Q: What does PBE give for TiNiAl2 (space group I4/mmm) (uniaxial strain ∥ [001]: +3%)?
A: The V/N is 14.2 Å³/atom.

Q: What does LDA give for BaHfFe2Si2 (space group P4mm)?
A: The V/N is 19.1 Å³/atom.

Task: estimate the r2SCAN result for TaNbP2 (space group Pmm2) (Pmm2 order with 25% unlike pairs).
Answer: V/N 15.8 Å³/atom

Q: What does PET-OMat-S+D3(BJ) (machine-learned potential) give for MoSSe (space group P6_3mc) (uniaxial strain ∥ [1-100]: +0.8%)?
A: The V/N is 18.6 Å³/atom.

Task: estimate the MACE-MPA-0 (machine-learned potential) result for NiCd2Al (space group Pm).
Answer: V/N 18.1 Å³/atom

As measured, LaSi (Pnma) has a volume of 25.16 Å³/atom (diffraction).
Task: estimate the PET-OMat-S (machine-learned potential) result for FeB-type LaSi.
Answer: V/N 25.6 Å³/atom

Q: What does SevenNet-l3i5+D3(BJ) (machine-learned potential) give for Mo4S4SeTe3 (space group Cm) (biaxially strained by +1.6% in the (100) plane)?
A: The V/N is 20.4 Å³/atom.

Task: estimate the LDA result for Sc2AlN3 (space group P-3m1).
Answer: V/N 9.9 Å³/atom